Computed values

MoB (space group I41/amd); optPBE-vdW; calculated VBM–CBM gap 0.0 eV [measured: band gap = 0 eV (α, metallic, no gap)]
Fe1 Lu1 O6 Sr2 (space group Fm$\bar{3}$m, cubic); MACE-MPA-0+D3(BJ) (machine-learned potential); polycrystalline longitudinal sound velocity 5.829 km/s; v$_{t}$ (polycrystal) 3.249 km/s; Debye temperature derived from elastic moduli 458.3 K
LaGeBi2 (space group P4/mmm); PBEsol; ΔH$_{f}$ -0.5 eV per atom
Ru7Al (space group P-6m2); r2SCAN; volume per atom 14 Å^3/atom
Pb6Cd4Se4TeS5 (space group Pm), -4.5% uniaxial strain along [100]; HSE06; calculated minimum direct band gap 0.988 eV
Cr2 N5 Nb2 V1 (space group P$\bar{1}$, triclinic), ordered P$\bar{1}$ structure; PBEsol (remark: doubtful: the cells may be in different spin or electronic states, so their differences needn't come from the stated change); density of states N(E) averaged over approximately E$_{F}$ ± 0.4 eV 0.577 states/eV per atom; spin polarization near E$_{F}$ -0.54 %; energy relative to the C2/m ordering 3.542 meV per atom
tetragonal barium titanate, [110] axis strained uniaxially by +2.4%; LDA; calculated minimum direct band gap 1.886 eV [measured: unstrained BaTiO3 (P4mm): smallest direct gap = 3.05 eV (298 K, optical absorption)]
Ruddlesden-Popper Sr$_{2}$FeO$_{4}$, parallel spin configuration; WC; density of states N(E) averaged over approximately E$_{F}$ ± 0.4 eV 0.376 states/eV per atom; spin polarization near E$_{F}$ -66.23 %; highest spin moment of any atom 2.515 μB [measured: Sr2FeO4 (I4/mmm): ordered moment = 3.5 μB (for Fe, the largest in a cycloid that falls to 1.9 μB, at 1.8 K, by neutron diffraction, on a powder)]
TaV3Cu4 (space group Pmm2); r2SCAN; ρ 9.271 g/cm³; mean NN distance 2.556 Å; lattice constant a 3.390 Å; lattice constant b 5.594 Å; c-axis length 5.554 Å; average distance from the Cu site to its 14 nearest neighbors 2.751 Å
Ga2 S1 Se1 (space group Cm, monoclinic); r2SCAN+D3(BJ); compression modulus 27 GPa
akimotoite (magnesium metasilicate), +1.5% equibiaxial strain in (11$\bar{2}$0); HSE06; onset energy of strong light absorption (abs. coeff. 10/μm) 8.589 eV; reflectivity at 589 nm 6.167 %; refractive index at 589 nm 1.661; optical constant k at λ = 589 nm 0.000; refractive index at 193 nm 1.784; optical constant k at λ = 193 nm 0.000 [measured: unstrained MgSiO3 (enstatite (orthorhombic)): refractive index = 1.65 (at 589 nm, single value)]
Fe1 Pd1 Sb2 Ti2 (space group I$\bar{4}$2d, tetragonal), P = 10 GPa; PET-OMAD-S (machine-learned potential); volume per atom 17 Å^3/atom
cubic Laves phase NbCo$_{2}$, [001] axis strained uniaxially by +1.5%; PET-OMat-S (machine-learned potential); volume per atom 13 Å^3/atom [measured: unstrained NbCo2 (Fd-3m): volume = 12.95 Å³/atom (diffraction)]
NbAl8 (space group I4/mmm); optPBE-vdW (remark: without LO-TO splitting); maximum zone-center phonon frequency (no LO-TO splitting) 287 cm-1
IrCu2Al4 (space group Cmmm); r2SCAN; density of states N(E) averaged over approximately E$_{F}$ ± 0.2 eV 0.227 states/eV per atom
Al8 Co1 Cu4 Rh3 (space group Imm2, orthorhombic), +1.5% equibiaxial strain in (001); PBEsol; density of states N(E) averaged over approximately E$_{F}$ ± 0.4 eV 0.139 states/eV per atom; ΔE vs. the undeformed cell 6.022 meV per atom; average in-plane normal stress (+ tensile, − compressive) 5.257 GPa
Pt3 Zr5 (space group P$\bar{4}$m2, tetragonal); r2SCAN; ΔH$_{f}$ -0.8 eV per atom
Mg1 Pb3 S3 Se1 (space group R3m, rhombohedral), +3% equibiaxial strain in (0001); AM05; ΔE vs. the undeformed cell 11.00 meV per atom; average in-plane normal stress (+ tensile, − compressive) 2.407 GPa
CrN (chromium nitride) (space group I4/mmm, tetragonal), +1% equibiaxial strain in (110); MVS; density of states N(E) averaged over approximately E$_{F}$ ± 0.4 eV 0.204 states/eV per atom; highest spin moment of any atom 2.702 μB [measured: unstrained CrN (phase not stated): ordered moment = 2.36 μB (for Cr, 4.2 K, low-temperature distorted phase, neutron diffraction)]
Co2 F8 Ni1 Sr1 (space group P2/m, monoclinic); HISS (remark: not the ground state); net magnetic moment μ 0.7 μB/atom
Cd1 Pd2 Pt1 (space group P4/mmm, tetragonal); MS-PBEl; density of states N(E) averaged over approximately E$_{F}$ ± 0.2 eV 0.933 states/eV per atom; Fermi-surface average of v$_{F}$ 3.949 10⁵ m/s
Ga3 Ti1 (space group Pm$\bar{3}$m, cubic); SCAN; calculated VBM–CBM gap 0.0 eV [measured: Ga3 Ti1 (tetragonal, I4/mmm): band gap = 0 eV (a metal, no gap)]
Ge1 O4 Sn1 (space group C2, monoclinic), P = 2.5 GPa; HSE06@PBE; calculated VBM–CBM gap 3.1 eV
PbGe4SiN8 (space group I-4), -1.6% uniaxial strain along [001]; HSE06; calculated minimum direct band gap 2.896 eV; ΔE vs. the undeformed cell 1.553 meV per atom; σ (uniaxial, tension positive) -2.535 GPa